Computed values

Sc2W2C3 (space group C2/m), (001) surface, 10.3 Å film by hybrid DFT (HSE06) -> work function 4.4 eV
Ge1 O1 Zr3 (space group Cmcm) by r2SCAN+D3(BJ) -> volume 17 Å³ per atom
Au5AgSb (space group P4/mmm), As substituting for Sb, 1 in 4 by vdW-DF2 -> density of states within about 0.4 eV of the Fermi level 0.358 states/eV per atom
Au5 Pd5 Sr2 (space group Pmmm), silver on the gold site (Ag_Au) (12-fold site), 1 in every 10 substituted by DFT-PBEsol -> substitution energy 0.3 eV
Ag1 Cl6 Co1 Rb2 (space group P-3m1), (10-10)-oriented surface, 11.8 Å thick film by DFT (r2SCAN) -> ionization potential 5.2 eV
HP3-silicon disulfide by MACE-MPA-0 (machine-learned potential) -> volume 23 Å³ per atom [measured: volume 21.34 Å³/atom (diffraction)]
Co1 Sc1 (space group Pm-3m), (110)-oriented surface, 8.7 Å thick film by hybrid DFT (HSE06) (remark: doubtful) -> work function 4.1 eV
Co1 Rh1 Zr4 (space group I422), neutral boron at an interstitial site (B_i), 24 atoms/cell by SOGGA -> density of states within about 0.4 eV of the Fermi level 1.084 states/eV per atom